We ran r2SCAN+D3(BJ) on trigonal Ga5Al3Se7S [P3m1] (P = 0.5 GPa) and found that its hole effective mass (harmonic mean over directions) is 0.545 m_e.

When γ-TeO2 [P212121] is calculated with SG4, the hole effective mass (harmonic mean over directions) is 3.223 m_e and the 50th-percentile optical transition energy is 5.972 eV.

When orthorhombic Ag2SiSeTe2 [Cmc2_1] (biaxially strained by -0.8% in the (100) plane) is calculated with HSE, the calculated E_gap is 1.20 eV.

When cubic HfAgZn2 [Fm-3m] is calculated with N12, the heat of formation is -0.05 eV/atom.

We ran r²SCAN on MgZn2Hg2Te5 [Cm] and found that its heat of formation is -0.50 eV/atom.

When trigonal Hf3S3Se2Te [P3m1] is calculated with r2SCAN+D3(BJ), the heat of formation is -1.62 eV/atom.

We ran HSE on trigonal Mn2FePd9 [P-3m1] and found that its magnetization M is 1.22 μB/atom.

When trigonal AgAuNiSn [P3m1] (P = 5 GPa) is calculated with AM05, the electronic density of states near the Fermi level (within about 0.2 eV) is 0.391 states/eV per atom.

When trigonal KWOsO6 [P312] is calculated with SCAN, the hole effective mass (harmonic mean over directions) is 1.507 m_e and the largest local spin magnetic moment μ_spin is 2.102 μ_B.

We ran SG4 on hexagonal ZrNbGaC [P-6m2] (ordered P-6m2 structure with 0% unlike-atom pairs) (remark: doubtful: it includes the strain energy of another functional's geometry) and found that its heat of formation is -0.70 eV/atom.

When monoclinic AuAsO2 [C2/m] is calculated with DFT-LDA, the calculated E_gap is 0.90 eV.

We ran r²SCAN on trigonal Y2S2Te [P-3m1] and found that its electron effective mass m* is 0.61 m_e.

We ran r²SCAN on chalcopyrite AgGaTe2 (uniaxially strained by -0.5% along [110]) and found that its calculated E_gap is 0.72 eV. Experimentally, unstrained AgGaTe2 (chalcopyrite, I-42d) has a band gap of 1.32 eV (300 K).

When monoclinic CaPdGe [P2_1/c] (with the lattice vectors of CaPdSi) is calculated with HSE12s, the calculated E_gap is 0.00 eV.

We ran r2SCAN+D3(BJ)-ATM on orthorhombic C6H11AuCl2S3 [P2_12_12_1] and found that its atomic volume is 12.2 Å^3/atom. In experiments on it, the volume is 12.47 Å³/atom (173 K, diffraction).

When GeCl3 [R-3] (at 3 GPa) is calculated with evGW0@r2SCAN (remark: doubtful: the result may owe much to the strain of another method's geometry), the reflectivity R(λ = 589 nm) is 7.755 %, the n(589 nm) is 1.772, the n(193 nm) is 2.102 and the imaginary refractive index (193 nm) is 0.000.